Calculated properties

According to GGA-PBEsol, K3SiBr7 in P4/mbm has a V/N of 31.9 Å³/atom. According to PET-OMat-S (machine-learned potential), BaCuZn2 in Cmcm ((100) biaxial strain, ε = +2%) has a V/N of 23.8 Å³/atom. At the PET-OMAD-S (machine-learned potential) level, Ga5P2AsSb2 in Imm2 shows a V/N of 23.7 Å³/atom. At the MACE-MPA-0+D3(BJ) (machine-learned potential) level, Zn5S3Se2 in R3m (-1.5% axial strain in the [0001] direction) shows a V/N of 20.6 Å³/atom. At the r²SCAN level, Sc6AlN7 in I4/mmm shows a V/N of 11.1 Å³/atom. According to r²SCAN, YSc2InAs in P4/mmm has a V/N of 26.9 Å³/atom. According to GGA-PBEsol, Ag3PSe4 in Pmn21 has a V/N of 23.3 Å³/atom. Experiment gives In2Ge2O7 (C2/m) a volume of 12.54 Å³/atom (diffraction). At the GGA-PBEsol level, thortveitite-type In2Ge2O7 in C2/m shows a V/N of 13.0 Å³/atom. At the r2SCAN+D3(BJ) level, Hf2ZrSnS8 in P1 (ordered, space group Cm) shows a V/N of 22.6 Å³/atom. According to rev-vdW-DF2, ZrTaS2Te2 in P3m1 has a V/N of 24.2 Å³/atom. At the MACE-MPA-0 (machine-learned potential) level, CdMg7S6Se2 in P3m1 shows a V/N of 24.6 Å³/atom. According to GGA-PBEsol, BaZrTiO5 in C2/c has a V/N of 15.3 Å³/atom. According to GGA-PBEsol, YNbIr2Sb2 in Pmn21 has a V/N of 21.0 Å³/atom. According to SevenNet-l3i5 (machine-learned potential), Mn2IrRh2PtAl2 in P-4m2 (33% unlike-species pairs, P-4m2 ordering) has a V/N of 14.1 Å³/atom. At the AM05 level, Ca2Ag2GaSn3 in Cm (at 0.5 GPa) shows a V/N of 23.2 Å³/atom. At the MACE-MPA-0 (machine-learned potential) level, ZrNiGe4 in P4/mmm (remark: doubtful: it relaxed to a cell whose proportions differ from the given one's by over 8%) shows a V/N of 18.6 Å³/atom.